{"compound": "Mo2NbGe6", "space_group": "C222, no. 21", "method": "DFT (LDA)", "volume [Å3/atom]": 15.0}
{"compound": "NiAgAl2", "space_group": "R-3m, no. 166", "method": "MACE-MPA-0 (machine-learned potential)", "compression modulus [GPa]": 101}
{"compound": "cinnabar mercury telluride", "method": "GW (G0W0@PBE)", "calculated smallest direct gap [eV]": 0.893, "experiment": "HgTe (zincblende, F-43m): band gap 0.0 eV (298 K, zero-gap, direct)"}
{"compound": "Hg2Nb2O7 pyrochlore", "system": "+0.5% equibiaxial strain in (001)", "method": "HSE06+D3(BJ)-ATM", "calculated energy band gap [eV]": 2.06, "experiment": "unstrained Hg2Nb2O7 (Fd-3m): band gap 1.8 eV"}
{"compound": "cubic perovskite potassium cadmium fluoride", "system": "at a pressure of 6 GPa", "method": "PBE0@PBE", "calculated smallest direct gap [eV]": 8.368}
{"compound": "SnGeO4", "space_group": "Cmmm", "system": "+0.75% shear strain between [010] and [001]", "method": "DFT-PBE", "calculated energy band gap [eV]": 0.63}
{"compound": "HgCdSSe", "space_group": "Pmm2, no. 25", "method": "DFT-PBEsol", "formation energy per atom [eV atom⁻¹]": -0.38}
{"compound": "In2Ag3Ge2", "space_group": "C2/m, no. 12", "method": "DFT-PBE", "volume [Å3/atom]": 20.4}
{"compound": "HfZrCN", "space_group": "P4/mmm, no. 123", "method": "PET-OMAD-S (machine-learned potential)", "min. optical phonon freq. at Γ (imag. as negative) [cm-1]": 179.8}
{"compound": "In2Ga3AlN6", "space_group": "P3m1, no. 156", "method": "DFT-r2SCAN", "single-crystal elastic constant C33 [GPa]": 355.3, "single-crystal elastic constant C44 [GPa]": 67.37, "Hill-averaged Poisson ratio": 0.290, "empirically predicted hardness H_V [GPa]": 12.81, "longitudinal wave speed c_L in a polycrystal [km s⁻¹]": 6.878, "polycrystalline transverse sound velocity [km s⁻¹]": 3.743}
{"compound": "simple cubic tin", "method": "rSCAN", "volume [Å3/atom]": 28.6, "experiment": "Sn (I41/amd): volume 27.06 Å³/atom (298 K, diffraction)"}
{"compound": "InGa4AlP6", "space_group": "R3, no. 146", "system": "-1% equibiaxial strain in (0001)", "method": "r2SCAN+D3(BJ)", "volume [Å3/atom]": 20.5}